[r2SCAN+rVV10] LaPtAu in Pmma: bulk modulus B_0 = 98 GPa
[r2SCAN+rVV10] Ti2CF2 in P-3m1: heat of formation = -2.44 eV/atom
[r2SCAN meta-GGA] LiBH4 (lithium tetrahydroborate) in P31c: heat of formation = -0.34 eV/atom [experiment: LiBH4 (Pnma): formation enthalpy -45.9 kcal/mol (298.15 K)]
[GGA-PBE] orthorhombic EuNiO3 perovskite: bulk modulus B_0 = 166 GPa [experiment: bulk modulus 195 GPa (distorted perovskite, refined as orthorhombic Pbnm, 8 K, synchrotron powder XRD)]
[r2SCAN meta-GGA] BaPdPtSb2 in I4/mmm: theoretical band-gap energy = 0.00 eV
[r2SCAN meta-GGA] CuSeCN (copper selenocyanate) in P63mc: volume per atom = 19.5 A^3/atom
[r2SCAN meta-GGA] W2RhIr2B5 in Imm2: shear modulus G = 186 GPa, Young's modulus = 465 GPa
[HSE06 hybrid DFT] CsZn2InTe4 in P2: theoretical band-gap energy = 1.74 eV
[r2SCAN meta-GGA] Bi2CoCrO6 in R3: volume per atom = 11.5 A^3/atom
[PBE0] Mg5CoO6 in C2/m: DFT-PBE0 energy gap E_g = 5.30 eV
[r2SCAN meta-GGA] Li2Os2B in P63/mmc: heat of formation = 0.13 eV/atom
[r2SCAN meta-GGA] Co6PdPt in P63/mmc: heat of formation = -0.03 eV/atom
[r2SCAN meta-GGA] Tl4Ca3O9 in C2/m: heat of formation = -1.71 eV/atom
[r2SCAN+rVV10] Ca3Bi2 in P-3m1: heat of formation = -1.03 eV/atom [experiment: formation enthalpy -448 kJ/mol (La2O3 type (D5_2), 298 K)]
[r2SCAN+rVV10] KTi3Cl6 in P-31m: net spin moment = 0.00 μB/atom
[r2SCAN+rVV10] Cu2CdCl4 in I-4: net spin moment = 0.00 μB/atom
[r2SCAN+rVV10] Pt3Tl2Sb in P-6m2: net spin moment = 0.00 μB/atom
[r2SCAN+U] CaFeF6 in P21/c: volume per atom = 14.7 A^3/atom
[GGA-PBE] LiVMoO6 in Cc: crystallographic density D_x = 1.14 g/cm³, cohesive energy (E_coh) = 5.70 eV/atom
[r2SCAN meta-GGA] Ni3CuN in Pm-3m: net spin moment = 0.20 μB/atom
[GGA-PBEsol] LaPd2P2 in I4/mmm: net spin moment = 0.00 μB/atom
[r2SCAN meta-GGA] AgAuF6 in R-3: crystallographic density D_x = 5.15 g/cm³, energy above the lowest-energy combination of other phases = -1 meV/atom, cohesive energy (E_coh) = 2.64 eV/atom
[r2SCAN+U] Ba2CrTcO6 in P63mc: volume per atom = 13.4 A^3/atom
[r2SCANh] UVF6 in Fm-3m: theoretical direct gap E_g^dir = 1.47 eV, crystallographic density D_x = 4.38 g/cm³
[r2SCAN meta-GGA] LuFe4B in P6/mmm: bulk modulus B_0 = 162 GPa
[r2SCAN meta-GGA] Re3OsN in P-3m1: crystallographic density D_x = 20.09 g/cm³, cohesive energy (E_coh) = 7.18 eV/atom, density of states at the Fermi level = 0.315 per eV per atom
[r2SCAN+U] Cs2TiVBr6 in P-3m1: crystallographic density D_x = 4.21 g/cm³, energy above the lowest-energy combination of other phases = 9 meV/atom
[r2SCAN+rVV10] SrCrP in P4/nmm: crystallographic density D_x = 3.88 g/cm³, energy above the lowest-energy combination of other phases = 71 meV/atom, cohesive energy (E_coh) = 3.87 eV/atom, density of states at the Fermi level = 0.41 per eV per atom
[r2SCAN meta-GGA] Rb2FeCrS4 in Fddd (remark: the magnetic order is undecided): net spin moment = 0.00 μB/atom
[GGA-PBE] YPd2Ga in Pnma: crystallographic density D_x = 8.29 g/cm³, energy above the lowest-energy combination of other phases = -27 meV/atom, cohesive energy (E_coh) = 4.45 eV/atom, density of states at the Fermi level = 0.61 per eV per atom
[the RPA on formation and cohesion (on PBEsol's orbitals)] BeAl2S4 in I-42m: RPA formation energy = -1.31 eV/atom, RPA cohesive energy = 4.22 eV/atom
[r2SCAN meta-GGA] K4IrO4 in C2/m: net spin moment = 0.00 μB/atom